Computed values

When β-Bi₂Pd is calculated with PET-OMat-S (machine-learned potential) (remark: doubtful: it includes the strain energy of another functional's geometry), the ΔHf is -0.2 eV atom⁻¹. When GeSb4Te7 (amorphous) is measured, the optical gap is 0.5 eV (film, optical transmission). We ran rev-vdW-DF2 on trigonal GST-147 (remark: doubtful: the gap is so narrow that the bands may be crossed or inverted) and found that its calculated band gap is 0.1 eV. When Fe2MnNi (P4/mmm) is calculated with MACE-MPA-0 (machine-learned potential) (remark: without LO-TO splitting), the highest Γ-point phonon frequency is 264 1/cm. We ran DFT-LDA on a sheet of ScCl3 and found that its VBM depth below vacuum is 8.1 eV. When tetragonal LuBa₂Cu₃O₆ (P4/mmm, #123) ((110) in-plane biaxial strain of -2%) is calculated with DFT (PBEsol), the DOS near EF (about ±0.4 eV) is 0.335 states/eV per atom, the E_strain is 6.955 meV per atom and the average in-plane stress (tensile positive) is -4.188 GPa. We ran GFN1-xTB (tight binding) on W2MoVS8 (Pmm2) (+0.75% biaxial strain in the (010) plane) and found that its DOS near EF (about ±0.4 eV) is 0.398 states/eV per atom, its E_strain is 1.144 meV per atom and its average in-plane stress (tensile positive) is 1.310 GPa. We ran DFT (PBEsol) on orthorhombic NbMo₃O₈ (C222, #21) and found that its density ρ is 5.524 g/cm3, its average nearest-neighbor distance ⟨dNN⟩ is 2.000 Å, its length of lattice vector a is 5.559 Å, its lattice parameter b is 9.903 Å, its length of lattice vector c is 5.556 Å and its average nearest-neighbor distance at the 6-coordinate Mo site is 2.033 Å. Experimentally, unstrained Mn0.50Zn0.50 (alloy, β1, CsCl type, Pm-3m) has an ordered moment of 3.4 μB (for Mn, canted, total Mn moment, neutron diffraction). We ran DFT (PBE) on B2 MnZn ((001) in-plane biaxial strain of -1.6%) and found that its DOS near EF (about ±0.4 eV) is 0.610 states/eV per atom, its max. Γ phonon freq. (computed cell) is 242.2 1/cm, its largest single-site spin moment (m_max) is 3.319 Bohr magnetons, its E_strain is -0.190 meV per atom and its average in-plane stress (tensile positive) is 0.087 GPa. We ran PET-OMAD-S (machine-learned potential) on trigonal ordered In₀.₂₅Ga₀.₇₅Sb₀.₇₅As₀.₂₅ (P3m1, #156) and found that its Hill shear modulus is 23.02 GPa, its Hill Young's modulus EH is 59.51 GPa, its second-order elastic constant C11 is 77.90 GPa, its second-order elastic constant C12 is 33.52 GPa, its second-order elastic constant C13 is 26.61 GPa and its second-order elastic constant C33 is 102.6 GPa. When CaMnSb2 (I4/mmm) (at 8 GPa) is calculated with DFT (r2SCAN), the V/N is 23 Å3/atom. When HgZn4Se4Te (Imm2) (-2.4% biaxial strain in the (001) plane) is calculated with hybrid DFT (HSE06), the calculated minimum vertical band gap is 1.256 eV. In experiments on SiC (phase not stated), the hole mass is 1 m_e (mean value). When hexagonal silicon carbide (P6₃/mmc, #194) is calculated with rev-vdW-DF2, the mh* (harmonic average over directions) is 0.579 m0. We ran DFT-LDA on Sr2CdInBi4 (I-4m2) and found that its V/N is 29 Å3/atom. When rhombohedral ordered Mg₀.₂Zn₀.₈S₀.₈Se₀.₂ (R3m, #160) is calculated with DFT (PBEsol), the length of lattice vector a is 3.865 Å, the length of lattice vector c is 47.53 Å, the density ρ is 3.995 g/cm3, the average nearest-neighbor distance ⟨dNN⟩ is 2.344 Å, the minimum first-shell distance around Se is 2.406 Å and the longest Se–neighbour distance in the first coordination sphere is 2.437 Å. In the lab, unstrained SrTe (Fm-3m) shows a smallest direct gap of 3.6 eV (optical spectroscopy). We ran GW (G0W0 from PBE) on rock-salt strontium telluride (Fm3̄m, #225) ((111) in-plane biaxial strain of -3.6%) and found that its calculated band gap is 2.4 eV. We ran PET-OMAD-S (machine-learned potential) on trigonal Y₃Sc₂AlN₆ (P3m1, #156) and found that its V/N is 12 Å3/atom. We ran DFT (r2SCAN) on trigonal LaBiAl₂O₆ (P3̄m1, #164) (lattice fixed to that of LaYAl₂O₆) and found that its mh* (harmonic average over directions) is 1.998 m0. We ran DFT-LDA on a sheet of SbSBr (on the lattice of NiSBr) and found that its average nearest-neighbor distance ⟨dNN⟩ is 2.654 Å and its average nearest-neighbor distance at the 6-coordinate Sb site is 2.747 Å. We ran LDA (VWN) on Sn2S3Se (P3m1) and found that its calculated minimum vertical band gap is 0.798 eV. When monoclinic Nb₃WO₈ (P2/m, #10) (uniaxial strain ∥ [010]: -3%) is calculated with DFT (PBEsol), the V/N is 11 Å3/atom. We ran HSE06@PBE on Pb2Zn2S3Se (P3m1) and found that its calculated band gap is 1.3 eV. We ran optB88-vdW on monoclinic Bi₃Sb (Cm, #8) (uniaxial strain ∥ [100]: +2.25%) and found that its calculated band gap is 0.0 eV. We ran DFT (r2SCAN) on orthorhombic ordered AlP₀.₈As₀.₂ (Imm2, #44) (uniaxial strain ∥ [100]: -2%) and found that its calculated minimum vertical band gap is 1.660 eV. In experiments on HfO2 (P21/c) at ambient pressure, the volume is 11.53 Å³/atom (diffraction). We ran DFT (r2SCAN) on ferroelectric orthorhombic hafnium oxide (under 7.5 GPa pressure) and found that its V/N is 11 Å3/atom.